crystal & space group & system & lab value & functional & remark & result \\
\hline
Co₂PdNi₂ & C2/m, #12 & - & - & r2SCAN meta-GGA & doubtful: it includes the strain energy of another functional's geometry & formation energy 0.04 eV per atom \\
PuSe₂ (plutonium diselenide) & P4/nmm, #129 & - & - & DFT-LDA & - & net magnetic moment 1.64 μB per atom \\
ordered AlP₀.₅As₀.₅ & P4/mmm, #123 & - & - & GFN1-xTB (tight binding) & - & shear modulus (Hill average) 37.53 GPa; Young's modulus (Hill average) 98.73 GPa; elastic constant C11 135.6 GPa; elastic constant C12 83.85 GPa; elastic constant C13 43.23 GPa; elastic constant C33 190.8 GPa \\
PbHg₃TeSe₃ & Cm, #8 & - & - & DFT (PBEsol) & - & mean distance from the Pb site to its 4 nearest neighbours 2.977 Å \\
In₃B₂SbAs₄ & Imm2, #44 & uniaxial [100] strain of -2.4% & - & r2SCAN meta-GGA & - & volume 22.8 Å³ per atom \\
SnPtS₃Te & P3m1, #156 & uniaxial [112̄0] strain of +0.8% & - & TPSS & - & density of states within about 0.2 eV of the Fermi level 0.240 states/eV per atom \\
BiNbO₄ (bismuth niobate) & C2/c, #15 & - & BiNbO4 (P-1): band gap 3.36 eV (powder, diffuse reflectance) & AM05 & - & theoretical smallest direct gap 2.712 eV \\
CaC₄O₄ (calcium squarate) & I4₁/amd, #141 & uniaxial [100] strain of -0.8% & - & TM & doubtful & hole mass (harmonic mean over directions) 3.107 m_e \\
MnCo₂B₄ & Immm, #71 & - & - & HISS & - & density of states within about 0.2 eV of the Fermi level 0.172 states/eV per atom; spin polarisation near the Fermi level 1.33 %; largest spin moment on one atom 3.156 μB \\
Ti₃Cu₄ & I4/mmm, #139 & - & formation enthalpy -68 kJ/mol (calorimetry) & DFT-LDA & doubtful: it includes the strain energy of another functional's geometry & formation energy -0.12 eV per atom \\
Sc₂SeTe₂ & R3̄m, #166 & - & - & rVV10 & - & shear modulus (Hill average) 20.86 GPa; Young's modulus (Hill average) 51.87 GPa; elastic constant C11 80.19 GPa; elastic constant C12 20.94 GPa; elastic constant C13 15.05 GPa \\
InB3N4 & Amm2 & +0.75% biaxial strain in the (010) plane & - & HSE06 hybrid DFT & - & lattice constant a 2.660 Å; lattice constant b 7.024 Å; lattice constant c 8.378 Å; density 4.313 g/cm³; mean distance to the nearest neighbour 1.533 Å; shortest distance from N to its first shell of neighbours 1.330 Å \\